| crystal | space group | case | theory | remark | result | experimental value |
|---|---|---|---|---|---|---|
| MnBi$_2$Te$_4$ | - | freestanding sheet | PBEsol | - | maximum atom-resolved spin moment 4.108 μB | - |
| Mn$_4$Ag$_3$O$_8$ | Pmmn | - | r2SCAN | - | maximum atom-resolved spin moment 3.750 μB | - |
| Gd2Y6Rh5C12 | C2/m | - | PBE+U | - | maximum atom-resolved spin moment 6.880 μB | - |
| TaFe2Al | Fm-3m | on the lattice of CrFe2Al | PBEsol | - | maximum atom-resolved spin moment 0.000 μB | - |
| VIrO$_4$ | I4$_1$md | - | r2SCAN | - | maximum atom-resolved spin moment 1.220 μB | - |
| NaFeO2 | C2/m | - | r2SCAN | - | maximum atom-resolved spin moment 4.055 μB | NaFeO2 (β, Pna21): ordered moment 4.2 μB (for Fe, 290 K) |
| In$_3$Mn$_2$CoO$_9$ | Cmc2$_1$ | - | PBE+U | - | maximum atom-resolved spin moment 3.830 μB | - |
| FeVSbO$_6$ | P4$_2$nm | - | r2SCAN | - | maximum atom-resolved spin moment 4.140 μB | - |
| spinel CdCr2S4 | Fd-3m | on the lattice of MnCr2S4 | HSEsol | - | maximum atom-resolved spin moment 3.100 μB | unstrained CdCr2S4 (normal cubic spinel, Fd-3m): ordered moment 3 μB (single crystal, for Cr, 2 K, SQUID magnetometry) |
| FeI$_3$O$_9$ | P6$_3$ | uniaxial [0001] strain of +2.4% | PBE | not the ground state; doubtful | maximum atom-resolved spin moment 3.973 μB; strain energy 0.344 meV per atom | unstrained FeI3O9 (P63): ordered moment 4.08 μB (for Fe, 1.6 K, neutron powder diffraction) |
| MnZnS$_2$ | Cm | +1% biaxial strain parallel to (010) | LDA | - | maximum atom-resolved spin moment 3.823 μB | - |
| CsK$_2$NiF$_5$ | P4/mbm | - | r2SCAN | - | maximum atom-resolved spin moment 1.720 μB | - |
| MnPbI₄ | R-3m | - | LDA | - | maximum atom-resolved spin moment 4.766 μB | - |
| NiTlSbO$_4$ | R-3 | - | PBE+U | - | maximum atom-resolved spin moment 1.790 μB | - |
| VRuB | Pmma | - | PBE | - | maximum atom-resolved spin moment 0.000 μB | - |
| NiF2 | - | sheet | LDA | - | maximum atom-resolved spin moment 1.651 μB | - |
| vanadium ditelluride | - | freestanding sheet, fixed CrTe$_2$ cell | LDA | - | maximum atom-resolved spin moment 0.425 μB | - |
| ReCrO3F2 | P21/m | - | r2SCAN | - | maximum atom-resolved spin moment 3.610 μB | - |
| Gd$_2$NiAlO$_6$ | P4/mmm | at 4.5 GPa | PBE | doubtful | maximum atom-resolved spin moment 6.764 μB | - |
| Sr4LaV5O15 | C2/m | - | r2SCAN | - | maximum atom-resolved spin moment 1.310 μB | - |
| CrVO$_3$ | R3c | - | r2SCAN | doubtful: two programs disagree under PBEsol | maximum atom-resolved spin moment 2.967 μB | - |
| MgCoC | P6$_2$22 | - | PBE | - | maximum atom-resolved spin moment 0.000 μB | - |
| Na4RuIrO6 | C2 | +1.5% uniaxial strain along [100] | WC | - | maximum atom-resolved spin moment 1.167 μB | - |
| Mn$_3$V$_2$P$_4$ | P6$_3$/mmc | - | PBE | - | maximum atom-resolved spin moment 2.810 μB | - |